* tetragonal WSi2 (space group I4/mmm): r2SCAN-L length of lattice vector a 3.221 Å, unit cell dimension c 7.819 Å; vs measured: a = 3.212, c = 7.88 Å (tetragonal)
* CsLu7S11 (space group No. 64): r²SCAN length of lattice vector a 15.302 Å, lattice parameter b 13.394 Å, unit cell dimension c 18.831 Å; vs measured: a = 15.228, b = 13.357, c = 18.777 Å (293 K, diffraction, on the paper's own axes)
* Pd3Pb (space group Pm-3m): r2SCAN+rVV10 length of lattice vector a 4.050 Å; vs measured: a = 4.022 Å (ordered Cu3Au type)
* Pb4V2O4(Se2O5)(SeO3)4 (space group Fdd2): optB86b-vdW length of lattice vector a 12.317 Å, lattice parameter b 24.775 Å, unit cell dimension c 12.979 Å; vs measured: a = 12.215, b = 25.029 Å (single crystal, 296 K, single-crystal X-ray diffraction, on the paper's own axes)
* orthorhombic FeSe2: r2SCAN0 length of lattice vector a 4.781 Å, lattice parameter b 5.820 Å, unit cell dimension c 3.628 Å; vs measured: a = 4.789, b = 5.777, c = 3.579 Å (148 K, diffraction, on the paper's own axes)
* KV4O10 (space group No. 63): HSE06 length of lattice vector a 3.620 Å, lattice parameter b 11.449 Å, unit cell dimension c 19.437 Å; vs measured: a = 3.678, b = 11.612, c = 18.633 Å (diffraction, on the paper's own axes)
* FeB-type YNi (space group Pnma): PBEsol length of lattice vector a 7.070 Å, lattice parameter b 4.058 Å, unit cell dimension c 5.407 Å; vs measured: a = 7.12 Å (single crystal, single-crystal rotation and Weissenberg X-ray photographs, on the paper's own axes)
* brucite Mg(OH)2 (space group No. 164): HSEsol length of lattice vector a 3.122 Å, unit cell dimension c 4.599 Å; vs measured: a = 3.147, c = 4.769 Å (brucite, 299 K, X-ray diffraction)
* antifluorite Li2S: HSEsol length of lattice vector a 5.641 Å; vs measured: a = 5.71 Å (fluorite, X-ray diffraction)
* GdAg2 (space group No. 139): r2SCANh length of lattice vector a 3.758 Å, unit cell dimension c 9.267 Å; vs measured: a = 3.728, c = 9.296 Å (MoSi2 type, X-ray diffraction)
* Zn2PN3 (space group No. 36): vdW-DF-cx length of lattice vector a 9.316 Å, lattice parameter b 5.445 Å, unit cell dimension c 4.950 Å; vs measured: a = 9.418, b = 5.44, c = 4.948 Å (powder X-ray diffraction, on the paper's own axes)
* AuBe5-type ZrNi5 (space group F-43m): optB88-vdW length of lattice vector a 6.693 Å; vs measured: a = 6.707 Å (AuBe5 type, powder)
* CsCl-type LaAg: MS2 length of lattice vector a 3.780 Å; vs measured: a = 3.78 Å (CsCl type, 298 K)
* AlB2-type YB2: r2SCAN0 length of lattice vector a 3.294 Å, unit cell dimension c 3.851 Å; vs measured: a = 3.3 Å (AlB2 type)
* Cr2GeC MAX phase (space group P63/mmc): r2SCAN0 length of lattice vector a 3.026 Å, unit cell dimension c 12.525 Å; vs measured: a = 2.95, c = 12.08 Å (MAX phase)
* PdPb2 (space group I4/mcm): HSEsol length of lattice vector a 6.776 Å, unit cell dimension c 5.910 Å; vs measured: a = 6.84, c = 5.82 Å (CuAl2 type (C16))
* α-V2O5 (space group No. 59): optB88-vdW length of lattice vector a 3.550 Å, lattice parameter b 11.659 Å, unit cell dimension c 4.327 Å; vs measured: a = 3.571, b = 11.544, c = 4.383 Å (diffraction, on the paper's own axes)
* Cr3Si-type Mo3Si: PBE length of lattice vector a 4.906 Å; vs measured: a = 4.89 Å
* SiS2-type BeBr2: AM05 (remark: it relaxed far from the starting structure) length of lattice vector a 9.152 Å, lattice parameter b 15.998 Å, unit cell dimension c 5.548 Å; vs measured: a = 5.569, b = 10.405, c = 5.543 Å (diffraction, on the paper's own axes)
* hcp Zr: r²SCAN length of lattice vector a 3.246 Å, unit cell dimension c 5.153 Å; vs measured: a = 3.23, c = 5.13 Å (hexagonal)
* perovskite KCoF3: PBE+U length of lattice vector a 4.137 Å; vs measured: a = 4.08 Å (E2_1 (perovskite type))
* Pb3BiV3O12 (space group Cc): revTPSS length of lattice vector a 10.818 Å, lattice parameter b 15.294 Å, unit cell dimension c 9.362 Å, beta 125.29 deg
* zinc-blende BeSe (space group F-43m): PBEsol length of lattice vector a 5.138 Å; vs measured: a = 5.139 Å (sphalerite, 298 K)
* orthorhombic PbCl2: r2SCAN+D3 length of lattice vector a 7.594 Å, lattice parameter b 4.527 Å, unit cell dimension c 9.080 Å; vs measured: a = 7.608, b = 4.525, c = 9.03 Å (on the paper's own axes)
* Bi2Hg3S2Cl8 (space group No. 12): rev-vdW-DF2 length of lattice vector a 13.077 Å, lattice parameter b 7.450 Å, unit cell dimension c 9.338 Å, beta 117.29 deg; vs measured: a = 12.938, b = 7.383, c = 9.261 Å (on the paper's own axes)
* LaVI5O16 (space group No. 14): HSEsol length of lattice vector a 7.376 Å, lattice parameter b 17.875 Å, unit cell dimension c 12.527 Å, beta 124.15 deg
* wurtzite-derived BeSiN2: PBE+D3 length of lattice vector a 4.962 Å, lattice parameter b 5.726 Å, unit cell dimension c 4.663 Å; vs measured: a = 2.869, c = 4.668 Å (mean value; basic cell, superstructure ignored, on the paper's own axes)
* BaSm2ZnO5 (space group No. 62): r2SCAN+D3 length of lattice vector a 12.515 Å, lattice parameter b 5.790 Å, unit cell dimension c 7.175 Å; vs measured: a = 12.592, b = 5.815, c = 7.207 Å (diffraction, on the paper's own axes)
* black orthorhombic CsPbI3: vdW-DF3-opt2 (remark: it relaxed far from the starting structure) length of lattice vector a 9.144 Å, lattice parameter b 12.468 Å, unit cell dimension c 8.096 Å; vs measured: a = 8.864, b = 12.484, c = 8.578 Å (295 K, diffraction, on the paper's own axes)
* CsSbSe2 (space group P21/c): MS2 length of lattice vector a 7.706 Å, lattice parameter b 10.383 Å, unit cell dimension c 7.481 Å, beta 102.62 deg
* calcite-type GaBO3 (space group No. 167): HSE06 length of lattice vector a 4.571 Å, unit cell dimension c 14.255 Å; vs measured: a = 4.571, c = 14.192 Å (single crystal, 293 K, single-crystal X-ray diffraction)
* B2 ScIr: revPBE+D3 length of lattice vector a 3.174 Å; vs measured: a = 3.205 Å (CsCl type)